## InS (F-43m), at 1.5 GPa
LDA results
volume: 28.0 Å³ per atom
measured: InS (Pnnm) at ambient pressure: volume 23.29 Å³/atom (diffraction)

## ruthenium nickel silicide (RuNiSi$_{4}$) (C2/m)
PBE results
volume: 14.0 Å³ per atom

## Fe$_{3}$Co$_{2}$Ni intermetallic (Cmmm), uniaxial strain ε = -1.5% along [010]
EAM (force field) results
remark: doubtful: it relaxed to a cell whose proportions differ from the given one's by over 8%
volume: 11.4 Å³ per atom

## Cd4SSeTe2 (P4/mmm)
PBE results
volume: 25.7 Å³ per atom

## AlAsGa$_{4}$PSb$_{3}$ (Cm), uniaxial strain ε = -1.5% along [001]
PET-MAD-S 1.6+D3(BJ) (machine-learned potential) results
volume: 25.1 Å³ per atom

## I$_{2}$NaO$_{8}$Rb (R$\bar{3}$m)
revPBE+D3(BJ) results
volume: 18.1 Å³ per atom

## Ge$_{2}$O$_{8}$SiSn (Pmmm), uniaxial strain ε = +1% along [010]
rigid-ion Morse (force field) results
volume: 9.8 Å³ per atom

## lead mercury telluride (PbHgTe$_{2}$) (P3m1)
LDA results
volume: 38.5 Å³ per atom

## S$_{7}$TeW$_{4}$ (Cm), uniaxial strain ε = +1.6% along [100]
PET-MAD-S 1.6+D3(BJ) (machine-learned potential) results
volume: 19.2 Å³ per atom

## Cr$_{2}$SeTe (P4mm)
rev-vdW-DF2 results
volume: 20.2 Å³ per atom

## C$_{2}$SiTa (P3m1)
MACE-MPA-0 (machine-learned potential) results
volume: 12.4 Å³ per atom

## 4H-Si (P63/mmc)
Tersoff (force field) results
volume: 20.0 Å³ per atom
measured: Si (Fd-3m): volume 20.02 Å³/atom (298 K, diffraction)